Mg1 O3 Zn2 (No. 139), +1.6% biaxial strain parallel to (001) by HSE06 -> theoretical band gap 3.3 eV; vs experiment: Mg1 O3 Zn2 (alloy, P63mc): band gap = 3.99 eV (film, optical transmission)